{"formula": "beta-tin elemental silicon", "sg": "I41/amd", "xc": "GGA-PBEsol", "D(E) averaged from about 0.2 eV below to about 0.2 eV above EF [states/eV per atom]": 0.361, "average electron speed at the Fermi level [10⁵ m/s]": 12.61, "total energy with respect to the diamond structure [meV atom⁻¹]": 185.1}
{"formula": "Ni1 Zr2", "sg": "I4/mcm", "xc": "WC", "D(E) averaged from about 0.2 eV below to about 0.2 eV above EF [states/eV per atom]": 1.017}
{"formula": "RhTe", "sg": "P63/mmc", "xc": "r2SCAN+rVV10", "D(E) averaged from about 0.2 eV below to about 0.2 eV above EF [states/eV per atom]": 0.565, "average electron speed at the Fermi level [10⁵ m/s]": 5.196}
{"formula": "rutile-type ruthenia", "case": "(001) in-plane biaxial strain of -3%", "xc": "r2SCAN meta-GGA", "D(E) averaged from about 0.2 eV below to about 0.2 eV above EF [states/eV per atom]": 0.426, "E(ε) − E(0) [meV atom⁻¹]": 28.18, "average in-plane stress (tensile positive) [GPa]": -15.33}
{"formula": "Au2 Ba1", "sg": "P6/mmm", "case": "(10-10) in-plane biaxial strain of +1%", "xc": "PW91", "D(E) averaged from about 0.2 eV below to about 0.2 eV above EF [states/eV per atom]": 0.324, "average electron speed at the Fermi level [10⁵ m/s]": 6.415, "direction-averaged Drude plasma frequency [eV]": 4.262, "direction-averaged ρλ [10⁻¹⁶ Ω m²]": 23.19, "E(ε) − E(0) [meV atom⁻¹]": 1.258, "average in-plane stress (tensile positive) [GPa]": 0.703}
{"formula": "P2 Ru2 Sr1", "sg": "I4/mmm", "xc": "DFT-LDA", "D(E) averaged from about 0.2 eV below to about 0.2 eV above EF [states/eV per atom]": 0.323}
{"formula": "N2 Rb1", "sg": "I4/mmm", "case": "at the lattice parameters of RbO2", "xc": "r2SCAN meta-GGA", "D(E) averaged from about 0.2 eV below to about 0.2 eV above EF [states/eV per atom]": 0.569, "average electron speed at the Fermi level [10⁵ m/s]": 3.779, "direction-averaged Drude plasma frequency [eV]": 3.778, "intraband plasma frequency ωp (E ∥ ab) [eV]": 3.298, "intraband plasma energy for polarisation parallel to the c axis [eV]": 4.590, "direction-averaged ρλ [10⁻¹⁶ Ω m²]": 15.42}
{"formula": "Ga1 Li2 Pt1", "sg": "F-43m", "case": "at the lattice parameters of Li2PtAl", "xc": "r2SCAN meta-GGA", "D(E) averaged from about 0.2 eV below to about 0.2 eV above EF [states/eV per atom]": 0.324, "average electron speed at the Fermi level [10⁵ m/s]": 9.104}
{"formula": "Mo1 N2 Ti1", "sg": "P-6m2", "xc": "GGA-PBEsol", "D(E) averaged from about 0.2 eV below to about 0.2 eV above EF [states/eV per atom]": 0.578, "average electron speed at the Fermi level [10⁵ m/s]": 2.717, "Voigt–Reuss–Hill shear modulus [GPa]": 170.0, "Young's modulus (Voigt–Reuss–Hill average) [GPa]": 435.2, "single-crystal elastic constant C11 [GPa]": 574.3, "single-crystal elastic constant C12 [GPa]": 224.7}
{"formula": "bcc elemental potassium", "case": "(110) in-plane biaxial strain of -1.6%", "xc": "GGA-PBE", "D(E) averaged from about 0.2 eV below to about 0.2 eV above EF [states/eV per atom]": 0.654, "average electron speed at the Fermi level [10⁵ m/s]": 9.014, "direction-averaged Drude plasma frequency [eV]": 4.642, "direction-averaged ρλ [10⁻¹⁶ Ω m²]": 20.21, "E(ε) − E(0) [meV atom⁻¹]": 1.076, "average in-plane stress (tensile positive) [GPa]": -0.184, "measured": "unstrained K (Im-3m): plasma energy = 3.94 eV (from optical plasma edge, core polarisation neglected)"}
{"formula": "ordered Ta0.5Nb0.5C", "sg": "P-3m1", "xc": "GGA-PBE", "D(E) averaged from about 0.2 eV below to about 0.2 eV above EF [states/eV per atom]": 0.469, "average electron speed at the Fermi level [10⁵ m/s]": 4.134, "direction-averaged Drude plasma frequency [eV]": 4.571, "intraband plasma frequency ωp (E ∥ ab) [eV]": 4.245, "intraband plasma energy for polarisation parallel to the c axis [eV]": 5.162, "direction-averaged ρλ [10⁻¹⁶ Ω m²]": 11.36}
{"formula": "Al2 Ta1 Ti1", "sg": "P4/mmm", "xc": "GGA-PBEsol", "D(E) averaged from about 0.2 eV below to about 0.2 eV above EF [states/eV per atom]": 0.675, "Voigt–Reuss–Hill shear modulus [GPa]": 70.49, "Young's modulus (Voigt–Reuss–Hill average) [GPa]": 181.5, "single-crystal elastic constant C11 [GPa]": 288.0, "single-crystal elastic constant C12 [GPa]": 52.53, "single-crystal elastic constant C13 [GPa]": 98.18}
{"formula": "fluorite-type AuIn2", "case": "8 GPa", "xc": "WC+SOC", "D(E) averaged from about 0.2 eV below to about 0.2 eV above EF [states/eV per atom]": 0.298, "average electron speed at the Fermi level [10⁵ m/s]": 11.83}
{"formula": "Ag2 Au1 Sn1", "sg": "P-6m2", "xc": "r2SCAN meta-GGA", "remark": "doubtful", "D(E) averaged from about 0.2 eV below to about 0.2 eV above EF [states/eV per atom]": 0.293, "average electron speed at the Fermi level [10⁵ m/s]": 10.58}
{"formula": "hcp elemental magnesium", "xc": "GGA-PBE", "D(E) averaged from about 0.2 eV below to about 0.2 eV above EF [states/eV per atom]": 0.427}
{"formula": "B2 AuZn", "case": "-0.5% uniaxial deformation along [111]", "xc": "GGA-PBE", "D(E) averaged from about 0.2 eV below to about 0.2 eV above EF [states/eV per atom]": 0.236, "average electron speed at the Fermi level [10⁵ m/s]": 15.42, "direction-averaged Drude plasma frequency [eV]": 9.452, "intraband plasma frequency ωp (E ∥ ab) [eV]": 9.408, "intraband plasma energy for polarisation parallel to the c axis [eV]": 9.538, "direction-averaged ρλ [10⁻¹⁶ Ω m²]": 8.377}
{"formula": "Zr2HfC3", "sg": "I4/mmm", "xc": "GGA-PBEsol", "D(E) averaged from about 0.2 eV below to about 0.2 eV above EF [states/eV per atom]": 0.143, "Voigt–Reuss–Hill shear modulus [GPa]": 176.2, "Young's modulus (Voigt–Reuss–Hill average) [GPa]": 425.4, "single-crystal elastic constant C11 [GPa]": 470.5, "single-crystal elastic constant C12 [GPa]": 149.3, "single-crystal elastic constant C13 [GPa]": 106.2}
{"formula": "HfC", "sg": "Fm-3m", "case": "on the lattice of TaC", "xc": "WC", "D(E) averaged from about 0.2 eV below to about 0.2 eV above EF [states/eV per atom]": 0.137}
{"formula": "kotulskite (palladium monotelluride)", "xc": "RPBE", "D(E) averaged from about 0.2 eV below to about 0.2 eV above EF [states/eV per atom]": 0.488, "average electron speed at the Fermi level [10⁵ m/s]": 6.050}
{"formula": "Co2 Hf1 Si2", "sg": "I4/mmm", "xc": "WC", "D(E) averaged from about 0.2 eV below to about 0.2 eV above EF [states/eV per atom]": 0.497}
{"formula": "rocksalt zinc telluride", "sg": "Fm-3m", "xc": "GGA-PBE", "D(E) averaged from about 0.2 eV below to about 0.2 eV above EF [states/eV per atom]": 0.503, "average electron speed at the Fermi level [10⁵ m/s]": 6.308, "relative energy vs. the sphalerite-type polymorph [meV atom⁻¹]": 299.2}
{"formula": "hcp osmium", "case": "1.5 GPa", "xc": "GGA-PBEsol", "D(E) averaged from about 0.2 eV below to about 0.2 eV above EF [states/eV per atom]": 0.585, "average electron speed at the Fermi level [10⁵ m/s]": 8.042, "Voigt–Reuss–Hill shear modulus [GPa]": 286.6, "Young's modulus (Voigt–Reuss–Hill average) [GPa]": 707.1, "single-crystal elastic constant C11 [GPa]": 808.9, "single-crystal elastic constant C12 [GPa]": 249.3, "measured": "Os (P63/mmc) at ambient pressure: shear modulus = 275.2 GPa (single crystal, Hill average of measured single-crystal constants), Young's modulus = 675.2 GPa (single crystal, Hill average of measured single-crystal constants), C11 = 749.5 GPa (single crystal, 300 K), C12 = 229.9 GPa (single crystal, 300 K)"}
{"formula": "Re2 Ta1", "sg": "P-3m1", "xc": "GGA-PBEsol", "D(E) averaged from about 0.2 eV below to about 0.2 eV above EF [states/eV per atom]": 0.761, "average electron speed at the Fermi level [10⁵ m/s]": 6.256, "Voigt–Reuss–Hill shear modulus [GPa]": 142.1, "Young's modulus (Voigt–Reuss–Hill average) [GPa]": 371.9, "single-crystal elastic constant C11 [GPa]": 525.8, "single-crystal elastic constant C12 [GPa]": 241.1}
{"formula": "RhO2 (rhodium(IV) oxide)", "sg": "P42/mnm", "xc": "WC", "D(E) averaged from about 0.2 eV below to about 0.2 eV above EF [states/eV per atom]": 0.597}